Simulation summary

crystal  symmetry  functional  remark  ratio of bulk modulus to shear modulus  speed of sound (longitudinal) [km/s]  sound velocity vT (shear mode) [km/s]  Debye-averaged speed of sound [km/s]  Debye temp. [K]  κ_min [W m⁻¹ K⁻¹]  experiment
La3Cu2AgIn3  P-62m  DFT (r2SCAN)  metallic, and in good metals electrons carry most of the heat  2.42  3.60  1.86  2.08  214  0.48  -
C9H11NOS  #2  r2SCAN+rVV10  -  2.13  3.61  1.94  2.17  307  0.94  -
LaNiPO  #129  DFT (r2SCAN)  metallic, and in good metals electrons carry most of the heat  2.07  5.26  2.85  3.18  371  0.94  Debye temperature = 300 K (polycrystal, calorimetric, T^3 term of heat capacity below 10 K)
CaHfRh4Si4  P4/mmm  DFT (r2SCAN)  metallic, and in good metals electrons carry most of the heat  1.81  6.07  3.42  3.80  452  1.1  -